Simulation summary

HSE06 run on Ca2ZnN2 (110) (I4/mmm, No. 139), thickness t = 10.0 Å finished: ionization energy = 4.14 eV
MACE-MPA-0 (machine-learned potential) run on NaLiGeTeO6 (R3, No. 146) finished: ΔH_f = -1.72 eV/atom
PBE run on In4AlP3As2 (R3m), (11-20) surface, 4.2 Å film finished: surface energy per unit area = 0.45 J m-2
PBE run on PtGe2 (100) (Pnnm, No. 58), thickness t = 8.7 Å finished: work function φ = 4.76 eV
PBEsol run on NiPt (10-10) (R-3m, No. 166), thickness t = 5.4 Å finished: total magnetic moment per atom = 0.58 μB per atom
r2SCAN+D3(BJ) run on 1T-TiSe2, free-standing 2D crystal, 1-layer-thick film (remark: doubtful) finished: work function φ = 5.40 eV
r2SCAN run on MoRuSi (F-43m, No. 216) finished: a-axis lattice constant = 5.784 Å, calculated density = 7.728 g/cm3, mean distance to the closest neighbouring atom = 2.504 Å, shortest interatomic contact = 2.504 Å
r2SCAN+D3(BJ)-ATM run on AgAlS2 (P3m1, No. 156), scandium-on-aluminum substitution (Sc_Al), sublattice concentration 1/9 finished: energy of substitution = -2.06 eV
PBE run on CuSn4AuBi4 (C2, No. 5) finished: a-axis lattice constant = 6.679 Å, lattice parameter b = 12.66 Å, c = 6.606 Å, calculated density = 9.339 g/cm3, mean distance to the closest neighbouring atom = 2.889 Å, angle between the a and c axes of the conventional cell = 90.00 deg
MACE-MPA-0 (machine-learned potential) run on AgTlSe (Pnma, No. 62), antimony-on-selenium substitution (Sb_Se), sublattice concentration 1/8 (remark: doubtful: it relaxed to a cell whose proportions differ from the given one's by over 8%) finished: energy of substitution = 1.16 eV
HSE06@PBE run on rutile SnO2 (100), thickness t = 11.9 Å finished: electron affinity χ = 6.40 eV; vs measured: SnO2 (P42/mnm): electron affinity 4.9 eV
optB88-vdW run on gamma-InSe (R3m), sheet, 2 layers finished: direction-averaged hole mass m_h (harmonic mean) = 2.338 m_0
SevenNet-0+D3(BJ) (machine-learned potential) run on alpha-quartz SiO2 (P3121) finished: ΔH_f = -2.87 eV/atom; vs measured: formation enthalpy -910.9 kJ/mol (298 K, Kubaschewski thermochemical tables)
r2SCAN run on H-LaBO3 (010), thickness t = 10.3 Å finished: electron affinity χ = 2.34 eV
PBE run on BAs (P-6m2, No. 187), free-standing 2D crystal, 1-layer-thick film finished: ionization energy = 4.91 eV
PET-OMat-S (machine-learned potential) run on Y3In2Al2GaN8 (Cm, No. 8), neutral interstitial gallium (Ga_i), 32-atom cell, chemical potentials of the pure elements finished: formation energy = 4.47 eV